Computed values

HfS$_3$ (No. 11), -1.5% axial strain in the [100] direction by r²SCAN+D3(BJ) => volume 20.0 Å³ per atom
KRb5Cu2Br4 (#12) by DFT-PBEsol => volume 39.7 Å³ per atom
Ni6Se (R-3m) by DFT (r2SCAN) => volume 11.1 Å³ per atom
Ni3Cu3Ga2 (Pmmm), +1.5% biaxial strain in the (010) plane by DFT-PBEsol => volume 11.5 Å³ per atom
Li2AlGaSe4 (I-4) by PET-OMAD-S (machine-learned potential) => volume 22.9 Å³ per atom
wurtz-stannite MgCu$_2$SiSe$_4$, +1% axial strain in the [010] direction by CHGNet 0.3.0 (machine-learned potential) => volume 22.6 Å³ per atom [lab value: unstrained MgCu2SiSe4 (Pmn21): volume = 21.98 Å³/atom (293 K, diffraction)]
PbH$_3$Br (No. 36) by HSE06+D3 => volume 20.3 Å³ per atom
Mn4NO (I41md) by DFT (r2SCAN) (remark: not the ground state; doubtful: it relaxed to a cell whose proportions differ from the given one's by over 8%) => volume 12.7 Å³ per atom